Calculated properties

formula  space group  case  method  remark  theoretical energy gap [eV]  observed
strontium platinum oxide SrPtO3  R-3, no. 148  -  MS1  -  1.83  -
TiSn4S8Se2  C2/m, no. 12  sheet, 2-layer slab  r2SCAN+D3(BJ)  -  0.52  -
CaWO4  I41/a  (101) surface, 9.5 Å film  HSE06  -  5.79  -
AgHg2BSe4(100) slab  I-4, no. 82  8.6 Å thick film  HSE12  -  1.67  -
Ba2Cu2O3  P-1  -  r2SCANh  -  3.06  -
Ta-Ru compound TaRu  -  (010) film, approximately 10 Å thick  r2SCAN  -  0.00  -
Hf-V-Ga compound HfV2Ga4  I4/mmm, no. 139  -  PBEsol  -  0.00  band gap = 0 eV (a metal, no gap)
NpCl3 (neptunium(III) chloride)  P63/m, no. 176  (0001) slab, 8.4 Å thick film  HSEsol  doubtful  3.28  -
ZrPtSe2Te2  Cm, no. 8  sheet, 2-layer slab  HSEsol  -  0.48  -
Co3PtPd2  C2/m  (100) surface, 10.9 Å film  HSE06  -  0.00  -
Heusler TaRu2Al  Fm-3m  -  LDA  -  0.00  -
GeO (germanium(II) oxide)  Pca21, no. 29  -  HSE06  -  2.71  -
Ti3Se4  C2/m  (110) surface, 13.3 Å film  HSE06  -  0.00  bulk Ti3Se4 (C2/m): band gap = 0 eV (metallic, no gap)
ordered In0.5Al0.5Se(010) slab  C2/c, no. 15  12.1 Å thick film  LDA  -  0.42  -
potassium thallium chloride KTlCl4  I41/a, no. 88  (001) slab, 7.5 Å thick film  HSE06  -  4.21  -
Ca-Zn-Al compound CaZn2Al2  -  (100) film, approx. thickness 8 Å, Si instead of the outermost Al  LDA  -  0.00  -